SbNbN2Cl2 (R3m), +2.25% shear strain between [1-100] and [0001] by PBE+D3(BJ) → ⟨d_NN⟩ 2.308 Å, shortest Nb–X distance (X in the first shell) 2.018 Å, longest Nb bond length in the first coordination shell 2.082 Å
anatase-type iridium oxide by MACE-MPA-0 (machine-learned potential) → Debye temperature Θ_D from the average sound velocity 288.1 K
filled skutterudite As12LaRu4 by PBEsol → enthalpy of formation -0.51 eV per atom
Hf2TiN2O (I4/mmm) by PET-OMat-S (machine-learned potential) → mean atomic volume 11.1 A^3/atom
Re3Mn3In2C2 (P4mm), +1% biaxial strain in the (110) plane by PBEsol (remark: not the ground state) → a 4.037 Å, cell parameter along the c axis 8.074 Å, volumetric mass density 12.33 g/cc, ⟨d_NN⟩ 2.151 Å, shortest Mn–X distance (X in the first shell) 1.902 Å, longest Mn bond length in the first coordination shell 2.019 Å
HfZrGe2O8 (I-4m2) by PBEsol → conduction-band effective mass 0.50 m_0
B4Hf3V (Pm) by PBE → ⟨d⟩ from the Hf site to its 7 NNs 2.521 Å
NbNiSi (F-43m) by PET-OMat-S (machine-learned potential) → enthalpy of formation -0.38 eV per atom
BiLa2NiO6 (P4/mmm) by PBEsol → total magnetic moment per atom 0.04 Bohr magnetons per atom
AuCd4Li2Pt (R3m) by PBEsol → enthalpy of formation -0.31 eV per atom
B1 aluminum arsenide, -3% (001) biaxial strain by PET-OMAD-S (machine-learned potential) → mean atomic volume 17.2 A^3/atom [lab value: unstrained AlAs (F-43m): volume = 22.67 Å³/atom (diffraction)]
AsBiSe2Te, 2D sheet by RPBE (remark: doubtful) → E_vac − E_CBM 4.65 eV
BeCsF4Na (P63) by PBEsol → mean atomic volume 17.9 A^3/atom
Al2CS (R-3m) by PBEsol → enthalpy of formation -0.45 eV per atom
ordered Sc0.5In0.5N (P4/mmm), uniaxial strain ∥ [001]: -0.5% by LDA → energy relative to the unstrained structure 0.295 meV atom⁻¹, applied uniaxial stress (σ > 0 for tension) -1.372 GPa
NbO4Si (P2) by MACE-MPA-0 (machine-learned potential) (remark: without LO-TO splitting) → highest optical phonon frequency at Γ 1013 1/cm
NbMoAl6 (P-6m2) by r2SCAN (remark: doubtful: it includes the strain energy of another functional's geometry) → enthalpy of formation -0.21 eV per atom
ordered Zr0.5Ti0.5Si (P21/m), -4.5% biaxial strain parallel to (100), zero out-of-plane strain by PBE → DOS within ~0.2 eV of E_F 0.291 states/eV per atom
Rh (Fm-3m) by PBEsol → elastic stiffness constant C44 207.6 GPa, ν (Hill average) 0.254, polycrystalline longitudinal sound velocity 6.437 km s⁻¹, transverse sound velocity v_t of the polycrystalline aggregate 3.697 km s⁻¹, Debye temperature Θ_D from the average sound velocity 511.7 K [lab value: C44 = 184 GPa (single crystal), Poisson's ratio = 0.26 (fcc), longitudinal speed of sound = 6194 m/s (fcc), transverse speed of sound = 3470 m/s, Debye temperature = 480 K (compiled low-temperature limit)]
Ge2Ni3Pt5Si6 (Pm) by PET-OMat-S (machine-learned potential) → Voigt–Reuss–Hill shear modulus 58.30 GPa, Hill Young's modulus E_H 155.8 GPa
SiSn (Cm) by r2SCAN → mean atomic volume 27.1 A^3/atom
ordered Sn0.5Si0.5O2 (P21) by PBE → ⟨d⟩ from the Sn site to its 4 NNs 1.953 Å
AlInPSb (P-4m2) by r2SCAN → enthalpy of formation -0.32 eV per atom
AlO4ScZn (R3m), -3% biaxial strain parallel to (0001), zero out-of-plane strain by MACE-MPA-0 (machine-learned potential) → energy relative to the unstrained structure 26.89 meV atom⁻¹, average in-plane stress (tensile positive) -13.81 GPa